At the HSE06 level, cubic zinc indium phosphide Zn4InP in F-43m shows a volume of 59.8 Å³ per atom. According to PBE, triclinic RbICl in P-1 has a volume of 65.0 Å³ per atom. At the r2SCAN+rVV10 level, monoclinic RbY2SbS5 in C2/m shows a volume of 26.8 Å³ per atom. At the r2SCAN level, orthorhombic lanthanum rhodium carbide LaRhC2 in Amm2 shows a volume of 15.1 Å³ per atom. According to r2SCAN+rVV10, tetragonal thallium aluminum fluoride Tl2AlF5 in P4/mmm has a volume of 17.7 Å³ per atom. Experimentally, Tl2AlF5 (Cmcm) has a volume of 19.32 Å³/atom (diffraction). At the r2SCAN level, monoclinic thorium vanadium oxide ThV2O6 in C2/m shows a volume of 12.2 Å³ per atom. According to r2SCAN+rVV10, tetragonal Ca3Cu2O4I2 in I4/mmm has a volume of 17.5 Å³ per atom. At the r2SCAN level, Lu2Hf4O11 in Cm shows a volume of 11.8 Å³ per atom. According to r2SCAN, orthorhombic lithium manganese copper phosphide Li2Mn3CuP3 in Pmmn has a volume of 15.5 Å³ per atom. At the r2SCAN+U+rVV10 level, monoclinic MoS2Br12 in C2/m shows a volume of 36.0 Å³ per atom. According to r2SCAN, orthorhombic intermetallic CsRbPt in Pnma has a volume of 37.9 Å³ per atom. According to r2SCAN, hexagonal intermetallic BaCo5Ga6 in P6/mmm has a volume of 16.5 Å³ per atom. At the r2SCAN level, Fe2IrTcO8 in Imm2 shows a volume of 10.4 Å³ per atom. At the r2SCAN+rVV10 level, trigonal cesium iron oxide Cs4Fe2O5 in P321 shows a volume of 21.7 Å³ per atom. At the r2SCAN+U level, tetragonal Cs6V2Br5F7 in P4/mmm shows a volume of 26.7 Å³ per atom. At the PBE level, orthorhombic thulium niobium oxide Tm3NbO7 in Amm2 shows a volume of 13.1 Å³ per atom.